1. SiCl2F3I (Cmce, No. 64): SevenNet-l3i5+D3(BJ) (machine-learned potential) (remark: doubtful: it relaxed to a cell whose proportions differ from the given one's by over 8%) formation energy -1.84 eV per atom
2. potassium ruthenium bismuth oxide (KRuBi2O6) (R3, No. 146), -2.4% biaxial strain in the (0001) plane: PBEsol net magnetization 0.11 μ_B/atom
3. intermetallic Ce3Co2Zn2 (C2/m, No. 12), at 9 GPa: PBEsol calculated energy gap 0.00 eV
4. wurtzite indium phosphide (P6_3mc, No. 186), -0.8% biaxial strain in the (10-10) plane: HSE06 calculated Eg^dir 1.519 eV, E_strain 1.407 meV atom⁻¹, mean in-plane stress σ∥ (positive = tensile) -1.075 GPa [experiment: InP (P63mc): band gap = 1.42 eV (nanostructure, 300 K, photoluminescence)]
5. zirconium hafnium silicide (Zr3Hf5Si8) (Pm, No. 6): mBEEF DOS within ~0.4 eV of EF 0.269 states/eV per atom
6. YbPdAs (P-62m), at 6 GPa: LAK (remark: 4f levels left out) calculated energy gap 0.00 eV
7. intermetallic RuAl2 (Fm-3m, No. 225): MACE-MPA-0 (machine-learned potential) compression modulus 124 GPa
8. CoPt3 (Pm-3m), +1% uniaxial strain along [001]: r2SCAN calculated energy gap 0.00 eV
9. intermetallic EuPt (P6_3/mmc, No. 194): LDA net magnetization 3.44 μ_B/atom
10. Nb2Pt7 (C2/m): r2SCAN mean atomic volume 16.2 Å3/atom
11. Ga2Al2AsSb3 (Fmm2, No. 42), Amm2 order: HSE06 total-energy difference E − E(ordered Pmm2) -2.948 meV atom⁻¹
12. YB2 (P6/mmm), on the lattice of NpB2: rMS-RPBEl DOS within ~0.4 eV of EF 0.470 states/eV per atom
13. intermetallic FeCo5Ga4 (P4/mmm, No. 123): mTASK calculated energy gap 0.00 eV
14. NaBe2Zn2P3 (R3m), R3m order with 50% unlike pairs: PBE0-1/3 median energy of optical excitations 6.481 eV
15. hafnium tantalum tungsten nitride (Hf3Ta2WN6) (P3m1, No. 156), +3% uniaxial strain along [11-20]: rSCAN calculated energy gap 0.00 eV
16. TaMoIr2Co4 (Cmmm), -0.75% uniaxial strain along [001]: r2SCAN calculated energy gap 0.00 eV